Simulation summary

F on O's site in amorphous InGaZnO4, at an O site originally bonded to Zn at 1.91 Å, In at 2.09 Å, In at 2.18 Å, In at 2.27 Å by DFT (r2SCAN) (remark: a learned potential made the glass; not checked against measurements; one site in one model; in a larger cell the conduction band may take its electrons) → (+1/−1) CTL below the CBM -0.64 eV
Ru(0001), with a quarter layer of O in hcp hollows (2×2), reaction H2 → H* + H* (dissociative adsorption), 1.01 nm² cell by r²SCAN+rVV10 → TS bond length of the H–H bond that is cleaved 1.23 Å, lower bound on ν_imag at the transition state 754 1/cm
Mg,O-codoped wurtzite Al0.67Sc0.33N with 4.17% of the cation sites occupied by Mg and 4.17% of the anion sites by O, relaxed lattice parameters and positions (zero stress), one Al30Sc16Mg2N46O2 SQS, no configurational averaging by DFT (LDA) → vL along c at constant D 8.38 km s⁻¹
a-Al2O3 with an OH site density of 7.2 sites/nm², reaction Si(nBu)(OH)3 → C4H11O3Si* + H* (by O-H scission; Si(nBu)(OH)3 = butyltrihydroxysilane), supercell area of 1.11 nm² by r²SCAN+rVV10 (remark: not checked against measurements; one patch of a glass that a learned potential made; the slab has a lower form) → reaction energy to the adsorbed products, relative to the separated reactants -1.57 eV
PtBaAs2 (No. 63), cell edges c, a, b in order of increasing length by DFT (r2SCAN) → unit cell dimension a 4.705 Å, lattice constant b 17.201 Å, cell length c 4.646 Å [experiment: a = 4.66, b = 17.119, c = 4.608 Å (X-ray diffraction, on the paper's own axes)]
Si0.5Ge0.5(100)-(2×1), with one H on each dimer atom, after replacing 1.6 H per nm² by I, 1.23 nm² cell by rev-vdW-DF2//r²SCAN+rVV10 (remark: one random arrangement of the alloy; r2SCAN+rVV10 missed its lab check on level shifts) → vacuum level offset between the modified and unmodified surfaces (modified minus unmodified), referenced to the bulk-like region of the slab 0.49 eV
otherwise adsorbate-free Si(001)-(2×1), reaction AsH2* → AsH* + H* (decomposition of an adsorbed fragment; the group's H moves to a surface Si atom that is bonded to its site, and its As atom bonds to a surface Si atom that is bonded to its site) at neighbouring atoms of two dimers in one row (Si-AsH2 and Si-H), surface supercell of 2.36 nm² by transition-state theory on r²SCAN+rVV10 (remark: this method missed its lab check on barriers; a state with two lone dangling bonds may have a lower, spin-polarized form; the reference surface isn't in its lowest form) → lg(k/s⁻¹) at 400 °C 9.1, lg(k/s⁻¹) at 600 °C 9.9, lg(k/s⁻¹) at 800 °C 10.3, lg(k/s⁻¹) at 1000 °C 10.7
a-Hf2Si2O5N2, reaction Hf-N + H2O → Hf-OH + H-N of one molecule with one Hf-N bond, for a representative 2.08 Å Hf–N bond, attacked Hf coordinated by 5 O and 2 N, leaving N by 1 Si and 2 Hf at 106° and 122° to the bond by transition-state theory on r²SCAN+rVV10 (remark: not checked against measurements; a learned potential made the glass; other bonds change too; may be several orders of magnitude too high; the search is unsure in glasses with a metal; includes the molecule's move from another atom, where it may react more easily; the attacked bond doesn't fully break; no tunnelling or back reaction) → log10 of the rate constant in s⁻¹ from the pre-reaction complex at 25 °C -14.2
aqueous cleavage of the Si-Si bond of SiH3-SiH3 (a cluster model of silicon) by HF with HCl, 3 additional explicit water molecules, 1 M preassociated etchant, direct pathway without adduct formation by r²SCAN-D4/SMD//B3LYP-D4 (remark: this method missed its lab check; the change with temperature is unreliable) → log10 of the Eyring rate constant per bond (s⁻¹) at 80 °C and 1 M preassociated etchant -5.1
perovskite-type SrTiO3 in which barium replaces 4 of the strontium atoms in 8 formula units, one quasi-random cell, (001) film at +1% biaxial strain, space group Ama2, pseudocubic axes a ≤ b by r²SCAN+rVV10 (remark: this method missed its lab check; for one orientation of the dopants; the cell is polar, so this may be a frozen ferroelectric's response; r2SCAN+rVV10 missed a lab check of how strain shifts anatase's soft mode; omits the quantum motion that keeps real SrTiO3 non-polar) → polar soft-mode frequency ωSM along a 151 1/cm, ω_soft (E ∥ b) 151 1/cm, frequency of the soft mode polarized along c 88 1/cm, relative contribution of the soft mode to the lattice dielectric constant along a 0.16, soft-mode fraction of the ionic dielectric constant along b 0.16, soft-mode fraction of the ionic dielectric constant along c 0.84
amorphous In-Ga-Zn oxide (In:Ga:Zn = 5:1:3), O atom (neighbours Zn at 2.02 Å (which has 4 O), Zn at 2.06 Å (4 O), In at 2.20 Å (6 O)), defect-free, quenched sample 3, 1 eV broadening, energy scale calibrated to ZnO's measured peak by r²SCAN with a full core hole (remark: not checked against measurements; a learned potential made the glass) → O K-edge absorption cross section at the 1st of 3 peaks 0.94 Mb, O K-edge XAS peak cross-section (peak 2 of 3) 0.71 Mb, oxygen K-edge X-ray absorption cross section at peak 3 of 3 0.51 Mb
NiSi (Pnma), MnP-type structure, axes b < a < c, in biaxial tension in (010), equal strains in the plane, free along its normal by DFT-PBEsol (remark: not well converged with the k-mesh, so an early peak may not be real) → average biaxial true stress at 0.8% equibiaxial strain 0.97 GPa, average biaxial true stress at 2% equibiaxial strain 2.24 GPa, average biaxial true stress at 2.5% equibiaxial strain 2.76 GPa, average biaxial true stress at 2.8% equibiaxial strain 2.78 GPa
aqueous cleavage of the As-O bond of As(OH)2-OAs(OH)2 (a cluster model of the native oxide of a III-V compound of As) by HCl, 3 additional explicit water molecules, 1 M preassociated etchant, direct pathway without adduct formation by r²SCAN-D4/SMD//B3LYP-D4 (remark: this method missed its lab check) → ΔGRC relative to isolated reactants (T = 25 °C) 8.1 kJ mol⁻¹, activation free energy with respect to the isolated reactants at 25 °C (As–O scission with As–Cl formation and H transfer) 41.8 kJ mol⁻¹, G(product complex) − G(separated reactants) at 25 °C 7.5 kJ mol⁻¹
clean tungsten (110) surface, reaction Hf(MeCp)2Me(OMe) → Hf(MeCp)2(OMe)* + Me* (Hf(MeCp)2Me(OMe) = methoxo(methyl)bis(methylcyclopentadienyl)hafnium) at a full inhibitor layer of acetylacetone (enol) (bound by Hacac → C5H7O2* + ½ H2; 2.7 per nm²), surface cell area 1.48 nm², p = 10 Pa by transition-state theory on r²SCAN+rVV10 (remark: not checked against measurements; a higher saddle may lie on the way; from a constrained structure, not a true saddle; the inhibitors move aside, over an unknown barrier; with estimated vibrations) → log10 of the prefactor of the reaction from the adsorbed state in s⁻¹ at 250 °C 9.7, common logarithm of the forward reaction rate coefficient (per second, from the adsorbed state) at 250 °C -16.5
face-centered cubic Ir, Ir-vacancy-assisted migration of Ir-site Nb, path: the lowest for long-range travel by DFT (r2SCAN) (remark: a rival form or path lies close; the same calculation in PBEsol missed its lab check) → ΔVm (> 0 if the migration barrier rises under compression) 3.5 Å³, lowest slope of migration energy vs. tensile biaxial strain in the (111) plane among hop orientations -176 meV/%, dE_m/dε for in-plane biaxial strain, (111) plane (ε > 0 in tension, max. over orientations) -68 meV/%, minimum strain derivative of the migration barrier over orientations, uniaxial stress along [100] (tensile strain positive) -204 meV/%, maximum strain derivative of the migration barrier over orientations, uniaxial stress along [100] (tensile strain positive) 76 meV/%
amorphous InGaZnO_x (In/Ga/Zn molar ratio 4/1/1), In atom (with a share of the trapped electrons; neighbours O at 2.07, 2.21, 2.21, 2.38 and 2.42 Å; nearest metal Ga at 2.86 Å; 1.81 Å from the defect) at an O vacancy holding one H (charge -1; as H on metal; the missing O was bonded to 4 In; nearest metals Ga at 1.7 Å, In at 1.7 Å, In at 1.8 Å, In at 3.2 Å and Zn at 3.6 Å) by HSE06 ΔSCF on r²SCAN geometries (remark: not checked against measurements; a learned potential made the glass; it may ionize in a larger cell; metals trap two of the electrons, and in HSE06 such forms are almost never as stable as charge +1; without the cell's charged background, about 0.2 eV higher per unit of positive charge) → In 3d chemical shift in binding energy, referenced to the average of all In sites in the defect-free film -0.17 eV
L21 AlHfNi2, r2SCAN-optimized geometry by r²SCAN + Boltzmann transport with a constant relaxation time (remark: this method missed its lab check on Hall coefficients for a constant mean free path; the mean Hall coefficient's sign depends on the scattering that is assumed) → ordinary low-field Hall coefficient RH at 295 K (negative for electrons) 0.157 ×10⁻¹⁰ m³/C
cubic Sc2O3 (Ia-3), F on O's site, in its lowest form at each charge by DD-r²SCAN (remark: not checked against measurements) → defect relaxation volume in charge state -1 at EF = E_VBM 6.9 Å³, ΔV_rel (q = -1, EF = EC) 5.6 Å³, biaxial strain coefficient of the defect formation energy ((001) plane, tensile positive), lowest value over all orientations, charge state -1, Fermi energy at the valence-band edge -102 meV/%, largest (most positive) strain derivative of the formation energy among defect orientations, (001) biaxial tension, charge state -1, Fermi level at the valence band maximum -84 meV/%, lowest slope of formation energy vs. tensile strain among defect orientations, uniaxial stress along [110], charge -1, Fermi level at the valence band maximum -56 meV/%, upper limit over orientations of the formation energy vs. tensile strain slope, uniaxial stress along [110], charge -1, Fermi energy at the valence band edge -11 meV/%
gaseous PtMe3(OH), name: hydroxotrimethylplatinum by r²SCAN-D4//ωB97X-D3(BJ) (remark: not checked against measurements) → vertical ionization energy 8.44 eV, ionization energy (adiabatic, cation rearranged) 7.76 eV, VEA 0.41 eV, adiabatic EA (anion relaxes to weakly associated fragments) 1.50 eV, VDE (anion optimizes to a loose complex of fragments) 2.70 eV
reactant complex of the gas-phase oxidative addition Ru(cymene) + H2O → RuH(cymene)(OH), triplet; cymene: p-cymene by ωB97X-D3(BJ) (ωB97X-V for some structures) → S_rel (298 K, 1 bar, separated reactants as zero) -128.4 J/(mol K)
C15 Be2Cu, r2SCAN-optimized geometry by HSE06 + Boltzmann transport with a constant mean free path (remark: not checked against measurements) → relative resistivity change in a transverse magnetic field (orbital effect, averaged over three axes, B times mean free path of 100 T nm) 1.4 %, relative resistivity change in a transverse magnetic field (orbital effect, averaged over three axes, B times mean free path of 1000 T nm) 39 %, relative resistivity change from orbital motion in a longitudinal magnetic field, averaged over three axes at Bℓ = 100 T nm 0.65 %, relative resistivity change from orbital motion in a longitudinal magnetic field, averaged over three axes at Bℓ = 1000 T nm 11 %
gas-phase reaction BCl2Br → BClBr + Cl by PBE0-D3(BJ) → length of the B-Cl bond to the dissociating ligand before dissociation 1.735 Å, summed Wiberg-Mayer bond order to the departing ligand 1.22, relaxed bond stiffness (inverse compliance) of the bond being cleaved 364 N/m, Q_Bader(L), L = leaving ligand, reactant geometry -0.69 e, vertical bond dissociation energy, electronic energy only 496 kJ mol⁻¹
aqueous conversion of [La(C6H4O2)(H2O)7]⁺ (capped square antiprismatic, singlet, ligand bound by 2 phenolic O) to [La(C6H4O2)(H2O)5]⁺ (capped octahedral, singlet, ligand bound by 2 phenolic O), balanced by liquid water; ligand, in any protonation state: catecholate by r²SCAN-D4/SMD//B3LYP-D4 with no outer waters (remark: not checked against measurements) → ΔG°(25 °C) 4.4 kJ mol⁻¹
hafnon (HfSiO4), Si vacancy, charge -1, spin 1/2, about C1 symmetry, nucleus: Hf with 8 O at 1.97 to 2.40 Å, 3.2 Å from the atom with the most spin by r²SCAN on HSE06 geometries (remark: the isotropic part lacks core polarization) → ¹⁷⁷Hf Fermi contact hyperfine interaction -6.19 MHz, ¹⁷⁷Hf anisotropic hyperfine parameter b (A∥ = a + 2b) -0.23 MHz